Calculated properties

crystal  symmetry  case  lab value  method  volume [Å³/atom]
Hf5NiAs3  P63/mcm  -  -  DFT-r2SCAN  17.5
AuCa<sub>2</sub>N  Cmcm, orthorhombic  -  volume 19.89 Å³/atom (diffraction)  DFT-r2SCAN  19.6
TaWB  Cmcm  -  -  DFT-r2SCAN  12.8
Cs<sub>7</sub>RbMg<sub>4</sub>(SeO<sub>4</sub>)<sub>8</sub>·24H<sub>2</sub>O  P1, triclinic  -  -  DFT-r2SCAN  12.3
NaCa9Ti9TaSi10O50  P1  -  -  r²SCAN+U  11.6
Ga<sub>3</sub>ZnSc<sub>4</sub>  R-3m, rhombohedral  -  -  DFT-r2SCAN  18.6
SnMg<sub>32</sub>Si<sub>15</sub>  Im-3m, cubic  -  -  r²SCANh  21.4
Pt<sub>2</sub>Ca<sub>2</sub>Si  C2/c, monoclinic  -  -  r²SCAN+rVV10  20.4
SrZn7Hf8F48  R-3  no spin  -  PBE0  16.2
platinum(II) sulfide  P4<sub>2</sub>/m, tetragonal  -  PtS (P42/mmc): volume 18.36 Å³/atom (diffraction)  DFT-HSE06  17.1
RuNi<sub>2</sub>Sc<sub>8</sub>  C2/m, monoclinic  -  -  DFT-r2SCAN  19.6
CdCa<sub>2</sub>SrO<sub>4</sub>  R-3m, rhombohedral  -  -  DFT-r2SCAN  14.3
Sc<sub>2</sub>YLaTe<sub>6</sub>  P2<sub>1</sub>/c, monoclinic  -  -  r²SCAN+rVV10  32.4
Zn<sub>3</sub>Mg<sub>4</sub>Li<sub>2</sub>  P-3m1, trigonal  -  -  DFT-r2SCAN  17.1
Pb8Ge7VF48  P-1  -  -  DFT-r2SCAN  14.2
chalcopyrite silver thiogallate  -  -  volume 21.15 Å³/atom (diffraction)  DFT-PBEsol  21.0
Cu<sub>3</sub>Sc<sub>2</sub>Si  P6<sub>3</sub>/mmc, hexagonal  -  -  DFT-r2SCAN  14.7
InMg<sub>2</sub>CuS<sub>4</sub>  Pmn2<sub>1</sub>, orthorhombic  -  -  DFT-HSE06  22.2
ErOHSe  P2<sub>1</sub>/m, monoclinic  -  -  r²SCAN+rVV10  15.9
Sn<sub>2</sub>Pd<sub>5</sub>  P4/mmm, tetragonal  -  -  DFT-r2SCAN  17.3
zirconium dioxide  Pbcn, orthorhombic  -  ZrO2 (P21/c): volume 11.74 Å³/atom (diffraction)  DFT-r2SCAN  12.4
Al<sub>2</sub>Ru  I4/mmm, tetragonal  -  -  DFT-r2SCAN  13.7
CaCu4Zn8  I4/mmm  -  -  DFT-r2SCAN  14.4
rubidium tetraperoxoniobate  I-42m, tetragonal  -  -  DFT-HSE06  17.3